Computed values

- W2VReS8 (space group Pmm2): r2SCAN+D3(BJ) lattice parameter a 3.140 Å, unit cell dimension b 12.33 Å, cell length c 5.448 Å
- BiBrCa4Te2 (space group I4/mmm), antimony atom occupying a tellurium lattice site, 1 in 10: r2SCAN lattice parameter a 6.345 Å, cell length c 12.81 Å, average bond length at the dopant site (6 nearest neighbors) 3.129 Å, atomic volume change ΔΩ/Ω_0 -0.204 %
- Ir3Rh2 (space group I4/mmm): r2SCAN lattice parameter a 2.704 Å, cell length c 19.16 Å, mass per unit volume 18.55 g/cm³, average nearest-neighbor distance 2.694 Å, shortest interatomic contact 2.686 Å
- Cu3F8Zn (space group Cm), silver atom occupying a copper lattice site (site 2 of 3), 1 in 9: PBEsol lattice parameter a 13.16 Å, unit cell dimension b 3.939 Å, cell length c 6.591 Å, average bond length at the dopant site (5 nearest neighbors) 2.180 Å, atomic volume change ΔΩ/Ω_0 2.450 %
- ScPd4Au5 (space group P-1): r2SCAN lattice parameter a 4.874 Å, unit cell dimension b 5.717 Å, cell length c 6.453 Å, mass per unit volume 14.61 g/cm³, average nearest-neighbor distance 2.796 Å, shortest interatomic contact 2.773 Å
- Au8Ca3Si3 (space group P-1): PBEsol lattice parameter a 4.487 Å, unit cell dimension b 8.243 Å, cell length c 8.452 Å
- KMnCl3 (space group P4/mbm): HSE06 (remark: not the ground state) lattice parameter a 7.013 Å, cell length c 5.141 Å, mass per unit volume 2.632 g/cm³, average nearest-neighbor distance 2.681 Å, shortest interatomic contact 2.535 Å; vs measured: KMnCl3 (tetragonal perovskite): density 2.67 g/cm³ (flotation in toluene)
- GdP5 (space group P21/m), lanthanum atom occupying a gadolinium lattice site, 1 in 6: PBEsol lattice parameter a 4.797 Å, unit cell dimension b 9.456 Å, cell length c 5.370 Å, average bond length at the dopant site (8 nearest neighbors) 3.037 Å, atomic volume change ΔΩ/Ω_0 0.017 %
- Cu4La2MgSi3 (space group P-4m2), calcium atom occupying a magnesium lattice site, 1 in 4: r2SCAN lattice parameter a 4.207 Å, cell length c 10.20 Å, average bond length at the dopant site (4 nearest neighbors) 2.673 Å, atomic volume change ΔΩ/Ω_0 1.446 %
- Cd7S3SeTe3 (space group Cm), iodine atom occupying a tellurium lattice site (site 1 of 3), 1 in 9: r2SCAN lattice parameter a 7.612 Å, unit cell dimension b 4.393 Å, cell length c 25.40 Å, average bond length at the dopant site (4 nearest neighbors) 3.050 Å, atomic volume change ΔΩ/Ω_0 1.031 %
- low cristobalite (silica), iridium atom occupying a silicon lattice site, 1 in 8: HSE06 lattice parameter a 5.021 Å, cell length c 7.549 Å, average bond length at the dopant site (4 nearest neighbors) 1.877 Å, atomic volume change ΔΩ/Ω_0 3.480 %
- Ba2GeMg4Sn3 (space group C222), gold atom occupying a magnesium lattice site (site 3 of 3), 1 in 12: r2SCAN lattice parameter a 6.837 Å, unit cell dimension b 6.825 Å, cell length c 12.07 Å, average bond length at the dopant site (5 nearest neighbors) 2.770 Å, atomic volume change ΔΩ/Ω_0 -0.609 %
- GaIr3Y2 (space group P63/mmc): r2SCAN lattice parameter a 5.532 Å, cell length c 8.069 Å
- Cd5S2Se4Zn (space group Cm), arsenic atom occupying a selenium lattice site (site 3 of 4), 1 in 12: r2SCAN lattice parameter a 15.71 Å, unit cell dimension b 4.170 Å, cell length c 10.10 Å, average bond length at the dopant site (4 nearest neighbors) 2.543 Å, atomic volume change ΔΩ/Ω_0 -0.137 %
- Al2MoN4W (space group P3m1): r2SCAN lattice parameter a 3.025 Å, cell length c 11.23 Å, mass per unit volume 7.274 g/cm³, average nearest-neighbor distance 1.900 Å, shortest interatomic contact 1.845 Å
- Be2CuGaTe4 (space group I-42m), zinc atom occupying a gallium lattice site, 1 in 4: r2SCAN lattice parameter a 5.812 Å, cell length c 11.78 Å, average bond length at the dopant site (4 nearest neighbors) 2.620 Å, atomic volume change ΔΩ/Ω_0 -0.365 %
- Al7As5GaP3 (space group Pm), zinc atom occupying an aluminum lattice site (site 6 of 7), 1 in 14: r2SCAN lattice parameter a 9.719 Å, unit cell dimension b 3.929 Å, cell length c 9.729 Å, average bond length at the dopant site (4 nearest neighbors) 2.425 Å, atomic volume change ΔΩ/Ω_0 -0.138 %
- HfS3Se7Sn4 (space group P3m1): r2SCAN+D3(BJ) lattice parameter a 3.761 Å, cell length c 30.69 Å
- HfPtSi (space group Pnma), silver atom occupying a hafnium lattice site, 1 in 8: r2SCAN lattice parameter a 6.528 Å, unit cell dimension b 3.929 Å, cell length c 7.502 Å, average bond length at the dopant site (15 nearest neighbors) 3.036 Å, atomic volume change ΔΩ/Ω_0 0.219 %
- Sn9SrY2 (space group P4/mmm), aluminum atom occupying a tin lattice site (site 1 of 4), 1 in 18: r2SCAN (remark: doubtful: the k-mesh, or the interpolation on it, may be too coarse) lattice parameter a 4.728 Å, cell length c 14.13 Å
- Br6InRb2Sc (space group R-3): HSE06 lattice parameter a 8.301 Å, cell length c 19.09 Å
- In2Al2P3As (space group P3m1): r2SCAN lattice parameter a 4.048 Å, cell length c 13.34 Å
- Cd8SSe7 (space group P3m1): r2SCAN lattice parameter a 4.317 Å, cell length c 28.16 Å
- Cd4S3Te3Zn2 (space group P1), silver atom occupying a cadmium lattice site (site 3 of 4), 1 in 8: PBEsol lattice parameter a 4.152 Å, unit cell dimension b 7.460 Å, cell length c 11.20 Å, average bond length at the dopant site (4 nearest neighbors) 2.554 Å, atomic volume change ΔΩ/Ω_0 -1.380 %
- A15 IrTi3, rhenium atom occupying an iridium lattice site, 1 in 8: r2SCAN lattice parameter a 5.000 Å, average bond length at the dopant site (12 nearest neighbors) 2.802 Å, atomic volume change ΔΩ/Ω_0 0.258 %
- Au3V (space group P63/mmc): PBEsol (remark: not the ground state) lattice parameter a 5.729 Å, cell length c 4.609 Å, mass per unit volume 16.27 g/cm³, average nearest-neighbor distance 2.819 Å, shortest interatomic contact 2.818 Å
- CuSc5Zn4 (space group P4/mmm): r2SCAN lattice parameter a 3.307 Å, cell length c 16.62 Å
- In3LaSc2 (space group P4/mmm), manganese atom occupying a scandium lattice site, 1 in 8: PBEsol lattice parameter a 3.557 Å, cell length c 11.22 Å, average bond length at the dopant site (14 nearest neighbors) 3.205 Å, atomic volume change ΔΩ/Ω_0 -1.665 %
- AuSiSr (space group P-6m2), gallium atom occupying a silicon lattice site, 1 in 8: r2SCAN lattice parameter a 4.317 Å, cell length c 4.580 Å, average bond length at the dopant site (3 nearest neighbors) 2.574 Å, atomic volume change ΔΩ/Ω_0 0.254 %
- AgCa2P3Zn2 (space group P63/mmc), germanium atom occupying a phosphorus lattice site (4-fold site), 1 in 18: r2SCAN lattice parameter a 4.154 Å, cell length c 21.40 Å, average bond length at the dopant site (4 nearest neighbors) 2.508 Å, atomic volume change ΔΩ/Ω_0 0.262 %
- triclinic CuWO4 (space group P-1): r2SCAN (remark: not the ground state) lattice parameter a 4.717 Å, unit cell dimension b 4.872 Å, cell length c 5.872 Å; vs measured: a = 4.709, b = 5.845, c = 4.884 Å (triclinic cuproscheelite, powder x-ray diffraction, on the paper's own axes)
- Te (space group P3121): r2SCAN lattice parameter a 4.633 Å, cell length c 5.899 Å; vs measured: a = 4.457, c = 5.927 Å (hexagonal)